Computed values

Q: What does OFR2 give for TaW2Mo8 in C2/m (remark: doubtful: it includes the strain energy of another functional's geometry)?
A: The formation energy per atom is -0.05 eV per atom.

Task: estimate the MACE-MPA-0 (machine-learned potential) result for the (11-20) surface of BaCoLa$_{2}$ in P-3m1 (6.1 Å film).
Answer: surface energy γ 0.54 J m-2

Task: estimate the PBEsol result for a (11-20) film of SrMgZn2Ge2 (about 9 Å thick (on the ordered crystal's own axes), with Cd for the outermost Zn) (remark: doubtful).
Answer: work function φ 3.48 eV

Q: What does PBEsol give for Cu substituting for Ge in post-perovskite MgGeO3 in Cmcm (1 in 6)?
A: The total magnetic moment per cell is 1 μ_B and the maximum spin magnetic moment on a single atom is 0.437 μ_B.

Q: What does SevenNet-0 (machine-learned potential) give for Na3SbO4 in P4122?
A: The cell volume per atom is 12.7 Å³/atom.
Experimentally, Na3SbO4 (P2/c) has a volume of 12.21 Å³/atom (diffraction).

Task: estimate the WC result for Rh$_{3}$Sn in Pm-3m.
Answer: N(E) within ~0.4 eV of E$_{F}$ 1.107 states/eV per atom

Task: estimate the PBEsol result for platinum at the ruthenium position in filled skutterudite BaRu$_{4}$Sb$_{12}$ (1 in 8).
Answer: substitution energy E$_{sub}$ -1.42 eV

Task: estimate the WC result for a (110)-oriented slab of AlTaTiW (about 12 Å thick, with Ag for the outermost Al).
Answer: work function φ 4.35 eV